Computed values

Within rSCAN, RbGaGe (space group P63/mmc) is found to have a hole conductivity effective mass (directional harmonic mean) of 0.057 mₑ.
In6GaSb2As5 (space group R3m) was studied in r2SCAN, where its lowest optical-branch frequency at the BZ center (negative for an imaginary mode) equals 24.01 1/cm, its orientation-averaged phonon thermal conductivity at 300 K equals 13.03 W/mK, its κL (⊥ c, 300 K) equals 14.05 W/mK and its κl,avg (300 K, no isotope scattering) equals 13.08 W/mK.
Within HSE06+D3(BJ), BiSbTe5 (space group Cm) (under uniaxial strain of -1% in the [010] direction) is found to have a calculated direct gap Eg,dir of 0.859 eV.
CdZn4Te5 (space group R3m) was studied in PBEsol, where its cell volume per atom equals 29 A^3/atom.
Within r2SCAN+rVV10, BaNiGa (space group P-6m2) is found to have a density of states within about 0.2 eV of the Fermi energy of 0.985 states/eV per atom and a mean magnitude of the group velocity on the Fermi surface of 3.426 10⁵ m/s.
Within HSE06, Sc3GaN4 (space group Cmmm) (at the lattice parameters of Sc3InN4) is found to have a calculated direct gap Eg,dir of 1.671 eV.
Mn2FeIn (space group P4/mmm) was studied in HISS (remark: doubtful: this method may have relaxed the cell to another structure than the given one), where its lowest optical-branch frequency at the BZ center (negative for an imaginary mode) equals 137.5 1/cm.
Within LDA, ZrMo2Se8 (space group P-3m1) is found to have a ΔEf of -0.2 eV/atom.
Within r2SCAN, Zr3Pt4P4 (space group I-42m) is found to have an effective mass of electrons of 0.25 mₑ.
Within HSE06, Zr2PdSb3 (space group P-4m2) (-1.5% biaxial strain in the (001) plane) is found to have a calculated VBM–CBM gap of 0.0 eV.
Within PET-OMAD-S+D3(BJ) (machine-learned potential), Cu2GaAlTe4 (space group I-4) is found to have a bulk elastic modulus of 60 GPa.
K2TaSCl5 (space group I4mm) (at the lattice parameters of Rb2TaSCl5) was studied in r2SCAN, where its calculated direct gap Eg,dir equals 2.572 eV.
Within r2SCAN+D3(BJ), Zr2SnS2Se4 (space group P3m1) (under uniaxial strain of -2.4% in the [11-20] direction) (remark: without LO-TO splitting) is found to have a maximum zone-center phonon frequency (no LO-TO splitting) of 334 1/cm.
Cs4Zn4As3P (space group Imm2) was studied in PBEsol, where its longitudinal wave velocity of the polycrystalline aggregate equals 3.622 km s⁻¹, its aggregate shear-wave velocity VS equals 2.158 km s⁻¹ and its Debye characteristic temperature from elastic data equals 231.0 K.
Y2HfIn2 (space group Immm) was studied in r2SCAN, where its ΔEf equals -0.3 eV/atom.
Within HSE12s, Na2PdC2 (space group P-3m1) (-3.6% [0001] uniaxial strain, lateral dimensions fixed) is found to have a calculated VBM–CBM gap of 1.5 eV. In experiments on unstrained Na2PdC2 (P-3m1), the smallest direct gap is 2.09 eV (powder, diffuse reflectance).
Within r2SCAN+SOC, LaAgTe (space group P4/nmm) is found to have a density of states within about 0.2 eV of the Fermi energy of 0.226 states/eV per atom.
Cs2TaOCl5 (space group I4mm) was studied in DSH, where its calculated VBM–CBM gap equals 6.2 eV.
MgZrIrAl (space group F-43m) was studied in EV93, where its hole conductivity effective mass (directional harmonic mean) equals 0.639 mₑ.
BaMgCu2Si2 (space group P-3m1) was studied in r2SCAN, where its calculated VBM–CBM gap equals 0.0 eV.
Within HSE06, W4C3 (space group I4/mmm) (remark: doubtful: it includes the strain energy of another functional's geometry) is found to have a ΔEf of 0.1 eV/atom.
Within r2SCAN, Cs2CdO2 (space group I4/mmm) is found to have an effective mass of electrons of 0.67 mₑ.
Ti2SnO6 (space group P-31m) was studied in revTPSS, where its cell volume per atom equals 11 A^3/atom.
tantalum disulfide (TaS2) (space group R-3m) was studied in LDA, where its lowest optical-branch frequency at the BZ center (negative for an imaginary mode) equals 229.2 1/cm.